Calculated properties

- SrSi2 in P4332, (001) surface, 4.9 Å film: revPBE calculated band-gap energy 0.00 eV; vs experiment: bulk SrSi2 (SrSi2 type, P4332): band gap = 0.04 eV (thermal gap from carrier density at 180-300 K, Hall carrier density)
- Ga2PAs in C2/m, monoclinic, (001) face, 20.0 Å slab: DFT-LDA calculated band-gap energy 0.00 eV; vs experiment: bulk Ga2PAs (alloy, F-43m): band gap = 2.0 eV (300 K)
- NbTaNa2O6 in C2, monoclinic: HSEsol calculated band-gap energy 5.36 eV
- SnSi7 in Pm, monoclinic: GFN1-xTB (tight binding) calculated band-gap energy 0.00 eV
- CuAu-type PtNi: rev-vdW-DF2 calculated band-gap energy 0.00 eV; vs experiment: Pt0.5Ni0.5 (alloy, disordered fcc, Fm-3m): band gap = 0 eV (a metal, no gap)
- TiZrO4, film, in (100) orientation,, roughly 8 Å in thickness, outermost O sites occupied by Se: HSE calculated band-gap energy 3.83 eV
- Al2NP in P3m1, trigonal: HSE calculated band-gap energy 0.26 eV
- Ti in P6/mmm, (0001) surface, 7.5 Å film: GGA-PBE calculated band-gap energy 0.00 eV; vs experiment: bulk Ti (P63/mmc): band gap = 0 eV (a metal, no gap)
- orthorhombic InAgS2, (110) face, 10.6 Å slab: r²SCAN calculated band-gap energy 1.12 eV; vs experiment: bulk InAgS2 (Pna21): band gap = 2.01 eV (10 K, photoluminescence)
- lautite (CuAsS), (010) face, 7.7 Å slab: r²SCAN calculated band-gap energy 0.00 eV
- CdI2-type SnSe2, two-dimensional crystal, 5 ML: PBE+D3 calculated band-gap energy 0.48 eV; vs experiment: SnSe2 (P-3m1): band gap = 1.03 eV (n-type)
- W2S3Se in Cm, monoclinic: r²SCAN calculated band-gap energy 0.99 eV
- HfTiO4 in I41md: PBE0 calculated band-gap energy 4.57 eV; vs experiment: HfTiO4 (orthorhombic, Pbcn): optical gap = 3.42 eV (film, annealed, indirect allowed transition, XPS Hf:Ti 0.38:0.62, optical absorption)
- BiNaS2 in Fdd2, orthorhombic, (100) face, 10.2 Å slab: HSE06@PBE calculated band-gap energy 1.51 eV; vs experiment: BiNaS2 (alloy, Fm-3m): band gap = 1.4 eV (nanostructure, optical absorption)
- Na4SeS5 in Cm: HSE03 calculated band-gap energy 1.78 eV
- Na4ClF3 in Pm-3m, cubic: optB88-vdW calculated band-gap energy 5.63 eV
- MoHf in Cmmm, orthorhombic, (010) face, 14.7 Å slab: optB86b-vdW calculated band-gap energy 0.00 eV
- AlGaNP in R3m, rhombohedral, (11-20) face, 10.3 Å slab: GGA-PBEsol (remark: doubtful: the gap is so narrow that the bands may be crossed or inverted) calculated band-gap energy 0.11 eV
- MgS2 in R-3m, rhombohedral: HSE calculated band-gap energy 2.08 eV
- body-centered cubic W, (111) face, 4.6 Å slab: optB86b-vdW calculated band-gap energy 0.00 eV; vs experiment: bulk W (Im-3m): band gap = 0 eV (a metal, no gap)
- MgO in Fm-3m, cubic: PBE0@PBE calculated band-gap energy 6.90 eV; vs experiment: band gap = 7.7 eV (rock salt)
- 2H-SnS2, two-dimensional crystal, 3 ML: PBE0@PBE calculated band-gap energy 2.96 eV; vs experiment: SnS2 (P-3m1): band gap = 2.27 eV (monolayer)
- zinc-blende GaAs in F-43m, cubic, (110) face, 18.3 Å slab: HSE06@PBE calculated band-gap energy 1.24 eV; vs experiment: bulk GaAs (zincblende, F-43m): band gap = 1.43 eV
- AlGa5P6 in Cm, (010) surface, 11.7 Å film: GLLB-SC calculated band-gap energy 2.18 eV